Task: estimate the rVV10 result for Ta2VCN2 (Amm2) (remark: doubtful: it includes the strain energy of another functional's geometry).
Answer: formation energy -0.82 eV/atom

Task: estimate the PET-OMat-S (machine-learned potential) result for hafnium tantalum carbide (HfTaC2) (P4/mmm).
Answer: formation energy -0.85 eV/atom

Task: estimate the DFT (PBE) result for In3GaSe2S4 (P1).
Answer: formation energy -0.47 eV/atom

Q: What does DFT (PBEsol) give for beta-quartz germanium oxide?
A: The formation energy is -1.63 eV/atom.
Experiment gives GeO2 (phase not stated) a formation enthalpy of -580 kJ/mol (298 K).

Task: estimate the DFT (PBEsol) result for Ti2RuCu (P4/mmm).
Answer: formation energy -0.39 eV/atom

Task: estimate the r2SCAN meta-GGA result for NiS2O8 (R3) (remark: doubtful: it includes the strain energy of another functional's geometry).
Answer: formation energy -1.07 eV/atom

Task: estimate the DFT-LDA result for quartz (silicon(IV) oxide) (P3221) (remark: doubtful: it includes the strain energy of another functional's geometry).
Answer: formation energy -3.03 eV/atom
Experiment gives SiO2 (P3221) a formation enthalpy of -910.86 kJ/mol (low quartz, 298.15 K, fluorine combustion calorimetry).

Q: What does r2SCAN+rVV10 give for a two-dimensional structure of Ge2Sc2Se5 (P-3m1) (1 layer) (remark: doubtful: it includes the strain energy of another functional's geometry)?
A: The formation energy is -1.09 eV/atom.

Q: What does PET-MAD-S 1.6+D3(BJ) (machine-learned potential) give for Ga5AlN4P2 (Cm)?
A: The formation energy is -0.56 eV/atom.

Q: What does DFT-LDA give for rhombohedral tetraaluminium tricarbide (R-3m)?
A: The formation energy is -0.14 eV/atom.
As measured, Al4C3 (R-3m) has a formation enthalpy of -207 kJ/mol, or -0.307 eV per atom (at 298 K, by solution calorimetry).

Task: estimate the PET-OMat-S+D3(BJ) (machine-learned potential) result for a two-dimensional structure of WMoS2Se2 (Cm) (1 layer).
Answer: formation energy -0.70 eV/atom

Q: What does rev-vdW-DF2 give for a two-dimensional structure of lithium iron iodide (LiFeI4) (C2/m) (1 layer)?
A: The formation energy is -0.68 eV/atom.

Task: estimate the DFT-LDA result for LiCaMg3B3N6 (R-3m) (remark: doubtful: it includes the strain energy of another functional's geometry).
Answer: formation energy -1.09 eV/atom

Q: What does DFT (PBE) give for Ti3Co2NiGeSi2 (Pm)?
A: The formation energy is -0.73 eV/atom.

Q: What does WC give for NaCu4S2O2 (P3m1) (remark: doubtful: it includes the strain energy of another functional's geometry)?
A: The formation energy is -0.39 eV/atom.

Q: What does BLYP give for Na3ClI2 (P-3m1) (remark: doubtful: it includes the strain energy of another functional's geometry)?
A: The formation energy is -1.62 eV/atom.